DFT results

When TiMoCo4 in F-43m, #216 (uniaxial strain ε = +1% along [111]) is calculated with DFT (PBEsol), the a is 6.560 Å, the density ρ is 8.930 g/cm^3, the ⟨dNN⟩ is 2.441 Å, the smallest first-neighbour distance of cobalt is 2.301 Å, the maximum first-shell bond length around cobalt is 2.338 Å and the average strain perpendicular to the loading direction is -0.255 %.
We ran DFT (PBE) on ordered Cd0.5Zn0.5Te in P-4m2, #115 (-3% equibiaxial strain in (001)) and found that its a is 4.374 Å, its cell parameter along the c axis is 6.665 Å, its density ρ is 5.639 g/cm^3, its ⟨dNN⟩ is 2.711 Å, its smallest first-neighbour distance of cadmium is 2.831 Å and its maximum first-shell bond length around cadmium is 2.831 Å.
When ordered In0.8Ga0.2Sb in R3m, #160 (at p = 6 GPa) is calculated with DFT (PBE), the a is 4.452 Å, the cell parameter along the c axis is 54.65 Å, the density ρ is 6.042 g/cm^3, the ⟨dNN⟩ is 2.710 Å, the smallest first-neighbour distance of antimony is 2.604 Å and the maximum first-shell bond length around antimony is 2.764 Å.
When GaBP2 in R3m, #160 (-1.6% equibiaxial strain in (0001)) is calculated with DFT (PBE), the a is 3.489 Å, the cell parameter along the c axis is 17.83 Å, the density ρ is 3.777 g/cm^3, the ⟨dNN⟩ is 2.072 Å, the smallest first-neighbour distance of gallium is 2.253 Å and the maximum first-shell bond length around gallium is 2.357 Å.
We ran rev-vdW-DF2 on PtMoS4 in P2/m, #10 (at p = 1 GPa) and found that its a is 5.146 Å, its unit cell dimension b is 3.393 Å, its cell parameter along the c axis is 6.232 Å, its density ρ is 6.400 g/cm^3 and its ⟨dNN⟩ is 2.411 Å.
When AgYSi2O6 in P4/mmm (at 4 GPa) is calculated with DFT (PBEsol), the a is 3.554 Å, the cell parameter along the c axis is 7.210 Å, the density ρ is 6.363 g/cm^3, the ⟨dNN⟩ is 1.918 Å and the mean Ag-site bond distance (CN = 12) is 2.594 Å.
When BaSi6N8 in Imm2, #44 (-1% equibiaxial strain in (100)) is calculated with r2SCAN meta-GGA, the a is 7.984 Å, the unit cell dimension b is 9.259 Å, the cell parameter along the c axis is 4.791 Å, the density ρ is 3.918 g/cm^3, the ⟨dNN⟩ is 1.777 Å and the smallest first-neighbour distance of silicon is 1.662 Å. Measurements on BaSi6N8 (Imm2) find a = 7.932, b = 9.344, c = 4.836 Å (powder X-ray diffraction, on the paper's own axes).
When TiSi3C4 in P-4m2, #115 is calculated with DFT (PBEsol), the a is 3.126 Å, the cell parameter along the c axis is 8.978 Å, the density ρ is 3.409 g/cm^3, the ⟨dNN⟩ is 1.906 Å, the smallest first-neighbour distance of titanium is 2.010 Å and the maximum first-shell bond length around titanium is 2.010 Å.